{"formula": "La3BeVS7", "sg": "P63", "case": "at 300 K", "xc": "r2SCAN meta-GGA", "frequency ω at which the normalized cumulative κ_L reaches 50% [cm-1]": 40, "frequency ω at which the normalized cumulative κ_L reaches 90% [cm-1]": 147}
{"formula": "Pd2ZrO6", "sg": "P-31m", "case": "at 600 K", "xc": "r2SCAN meta-GGA", "a-axis phonon thermal conductivity κ_ph [W m⁻¹ K⁻¹]": 12, "κ_L along b [W m⁻¹ K⁻¹]": 12, "κ_L,c [W m⁻¹ K⁻¹]": 8.1}
{"formula": "AgGaGeO₄", "sg": "I-4", "xc": "r2SCAN meta-GGA", "maximum polar LO phonon wavenumber [cm-1]": 850}
{"formula": "Mn2Fe(CN)6", "sg": "P-31m", "xc": "r2SCAN and HSE06", "frequency ω of the strongest infrared-active mode [cm-1]": 2048, "absolute infrared intensity of the most intense band [km/mol]": 4053, "total IR intensity [km/mol]": 10114, "maximum polar LO phonon wavenumber [cm-1]": 2108}
{"formula": "FeAs2", "sg": "Pnnm", "case": "at 600 K", "xc": "r2SCAN meta-GGA", "frequency below which phonons contribute 50% of κ_L in 100 nm grains [cm-1]": 151, "frequency below which phonons contribute 90% of κ_L in 100 nm grains [cm-1]": 236}
{"formula": "vaterite-type BErO₃", "sg": "C2/c", "xc": "r2SCAN meta-GGA", "Er phonon band center [cm-1]": 139, "B phonon band center [cm-1]": 839, "O phonon band center [cm-1]": 525}
{"formula": "Cd₂CuGaSe₄", "sg": "I-42m", "xc": "r2SCAN + SOC", "remark": "The undoped crystal's own electrons and holes change the coefficient by 10 μV/K or more up to 10¹⁸ per cm³ at 600 K and up to 10¹⁹ at 900 K, and the second set's often at heavier doping and lower temperature too. Those values, of which some even have their sign reversed, hang on the gap, and on giving electrons and holes the same relaxation time. r2SCAN usually makes a gap too narrow. HSE06 gives these bands a gap of 1.29 eV", "a-axis Seebeck coefficient α_a (undoped, T = 300 K) [μV/K]": -814, "a-axis Seebeck coefficient α_a (undoped, T = 600 K) [μV/K]": -395, "a-axis Seebeck coefficient α_a (undoped, T = 900 K) [μV/K]": -260, "S_c (undoped, 300 K) [μV/K]": -751, "S_c (undoped, 600 K) [μV/K]": -369, "S_c (undoped, 900 K) [μV/K]": -246}
{"formula": "AsSiTa", "sg": "P4/nmm", "case": "electrons", "xc": "HSE06 + SOC", "thermopower S with 1e+18 carriers/cm³ at 900 K [μV/K]": 0, "thermopower S with 1e+19 carriers/cm³ at 900 K [μV/K]": 0, "thermopower S with 1e+20 carriers/cm³ at 900 K [μV/K]": -1, "thermopower S with 1e+21 carriers/cm³ at 900 K [μV/K]": -12}
{"formula": "DyLiS₂", "sg": "R-3m", "case": "electrons", "xc": "r2SCAN + SOC", "thermopower S with 1e+18 carriers/cm³ at 300 K [μV/K]": -514, "thermopower S with 1e+19 carriers/cm³ at 300 K [μV/K]": -318, "thermopower S with 1e+20 carriers/cm³ at 300 K [μV/K]": -140, "thermopower S with 1e+21 carriers/cm³ at 300 K [μV/K]": -37}
{"formula": "FNSr₂", "sg": "R-3m", "xc": "HSE06 hybrid DFT", "ε_inf": 3.95, "refraction index": 1.99, "Δn": 0.164, "below-gap reflectance": 0.109, "electronic dipole polarizability [Å³ per formula unit]": 8.92}
{"formula": "BBaBiO₄", "sg": "Pnma", "case": "holes", "xc": "r2SCAN + SOC", "remark": "The holes are so heavy that they may hop rather than move in bands, which the calculation assumes", "max. power factor/τ (T = 300 K) [×10¹⁰ W/(m K² s)]": 14, "max. power factor/τ (T = 600 K) [×10¹⁰ W/(m K² s)]": 15, "max. power factor/τ (T = 900 K) [×10¹⁰ W/(m K² s)]": 15}
{"formula": "Ca2MgAs2", "sg": "Cmc21", "xc": "r2SCAN+rVV10", "Ca root mean square displacement (1D RMSD) at 0 K [Å]": 0.054, "Mg root mean square displacement (1D RMSD) at 0 K [Å]": 0.057, "As root mean square displacement (1D RMSD) at 0 K [Å]": 0.044}
{"formula": "Hf₃N₄", "sg": "C2/m", "case": "electrons", "xc": "r2SCAN + SOC", "thermopower S with 1e+18 carriers/cm³ at 300 K [μV/K]": -509, "thermopower S with 1e+19 carriers/cm³ at 300 K [μV/K]": -312, "thermopower S with 1e+20 carriers/cm³ at 300 K [μV/K]": -130, "thermopower S with 1e+21 carriers/cm³ at 300 K [μV/K]": -27}
{"formula": "NaSr2IO6", "sg": "P21/c", "xc": "r2SCAN meta-GGA", "average on-site harmonic force constant for sodium [N/m]": 82, "average on-site harmonic force constant for strontium [N/m]": 105, "average on-site harmonic force constant for iodine [N/m]": 928, "average on-site harmonic force constant for oxygen [N/m]": 212}
{"formula": "AsCdPSn", "sg": "I2₁2₁2₁", "case": "absolute temperature 600 K", "xc": "r2SCAN+rVV10", "frequency ω at which the normalized cumulative κ_L reaches 50% [cm-1]": 31, "frequency ω at which the normalized cumulative κ_L reaches 90% [cm-1]": 77}
{"formula": "BaO₇P₂Zn", "sg": "P-1", "case": "electrons", "xc": "r2SCAN + SOC", "thermopower S with 1e+18 carriers/cm³ at 300 K [μV/K]": -416, "thermopower S with 1e+19 carriers/cm³ at 300 K [μV/K]": -224, "thermopower S with 1e+20 carriers/cm³ at 300 K [μV/K]": -75}
{"formula": "orthorhombic GeN₂Zn", "sg": "Pna2₁", "xc": "r2SCAN meta-GGA", "temperature coefficient of the conduction band edge at 300 K (fixed lattice) [meV/K]": -0.15, "zero-point renormalization of the conduction band minimum at fixed lattice parameters [meV]": -87, "electron–phonon renormalisation of the conduction band minimum at 300 K with fixed lattice parameters [meV]": -111}
{"formula": "Ca₃N₂", "sg": "R-3c", "xc": "r2SCAN meta-GGA", "Ca phonon band center [cm-1]": 212, "N phonon band center [cm-1]": 356}
{"formula": "SrCeO3", "sg": "Pnma", "xc": "r2SCAN meta-GGA", "ε_inf": 4.76, "ionic dielectric constant": 22.6, "refraction index": 2.18, "Δn": 0.021, "below-gap reflectance": 0.138, "electronic dipole polarizability [Å³ per formula unit]": 10.6}
{"formula": "Cs2MgH4", "sg": "I4/mmm", "xc": "r2SCAN meta-GGA", "Cs root mean square displacement (1D RMSD) at 0 K [Å]": 0.047, "Mg root mean square displacement (1D RMSD) at 0 K [Å]": 0.063, "H root mean square displacement (1D RMSD) at 0 K [Å]": 0.153}
{"formula": "CaO₃Ru", "sg": "Cmcm", "case": "absolute temperature 300 K", "xc": "r2SCAN meta-GGA", "phononic part of the thermal conductivity [W m⁻¹ K⁻¹]": 17, "phonon thermal conductivity of the isotopically pure crystal [W m⁻¹ K⁻¹]": 17, "lattice thermal conductivity κ_L for 100 nm grains [W m⁻¹ K⁻¹]": 11, "phonon thermal diffusivity [mm²/s]": 5.8, "isochoric heat capacity per unit volume [MJ/(m³ K)]": 2.88, "heat-capacity-weighted anharmonic phonon linewidth as a percentage of frequency": 0.96}
{"formula": "Ga₂O₅Ti", "sg": "C2/c", "case": "electrons", "xc": "HSE06 + SOC", "thermopower S with 1e+18 carriers/cm³ at 600 K [μV/K]": -688, "thermopower S with 1e+19 carriers/cm³ at 600 K [μV/K]": -490, "thermopower S with 1e+20 carriers/cm³ at 600 K [μV/K]": -292, "thermopower S with 1e+21 carriers/cm³ at 600 K [μV/K]": -102}
{"formula": "beta-BMo", "sg": "Cmcm", "case": "absolute temperature 300 K", "xc": "r2SCAN meta-GGA", "frequency ω at which the normalized cumulative κ_L reaches 50% [cm-1]": 140, "frequency ω at which the normalized cumulative κ_L reaches 90% [cm-1]": 192}
{"formula": "Sc3RhAl3Si2", "sg": "P-62m", "xc": "r2SCAN meta-GGA", "plasma energy ħω_p [eV]": 2.8, "rms Fermi velocity [×10⁶ m/s]": 0.41, "logarithmic average phonon frequency ω_log [meV]": 24, "Allen–Dynes root-mean-square phonon frequency ω_2 [meV]": 27, "λ⟨ω²⟩ [meV²]": 220, "λ-weighted median phonon energy [meV]": 23}
{"formula": "W2SeS3", "sg": "P-6m2", "xc": "r2SCAN+rVV10", "P_sp [μC/cm2]": 0.0}
{"formula": "Tl₂Ni(H₂P₂O₇)₂·2H₂O", "sg": "P-1", "xc": "r2SCAN+U+rVV10 and HSE06", "maximum polar LO phonon wavenumber [cm-1]": 3433}
{"formula": "Co3Cr4(PO4)6", "sg": "P-1", "xc": "r2SCAN+U", "volume per atom [Å^3/atom]": 10.8, "measured": "volume 10.71 Å³/atom (diffraction)"}
{"formula": "HfPt₄Sb₄Ti₂", "sg": "I-42m", "case": "absolute temperature 300 K", "xc": "r2SCAN meta-GGA", "frequency ω at which the normalized cumulative κ_L reaches 50% [cm-1]": 41, "frequency ω at which the normalized cumulative κ_L reaches 90% [cm-1]": 83}
{"formula": "BaMgSn", "sg": "Pnma", "case": "absolute temperature 300 K", "xc": "r2SCAN meta-GGA", "frequency ω at which the normalized cumulative κ_L reaches 50% [cm-1]": 43, "frequency ω at which the normalized cumulative κ_L reaches 90% [cm-1]": 77}
{"formula": "GeNa₂S₃", "sg": "P2₁/c", "xc": "r2SCAN meta-GGA", "mean longitudinal optical phonon energy [meV]": 28}
{"formula": "BaO₃Zr", "sg": "R-3c", "xc": "r2SCAN meta-GGA", "Ba phonon band center [cm-1]": 96, "Zr phonon band center [cm-1]": 231, "O phonon band center [cm-1]": 356}
{"formula": "CuLa₃Se₇Si", "sg": "P6₃", "case": "absolute temperature 600 K", "xc": "r2SCAN+rVV10", "median heat-carrier MFP [nm]": 19, "median group velocity of heat-carrying phonons [km/s]": 2.1, "median relaxation time τ of the heat carriers [ps]": 9.1}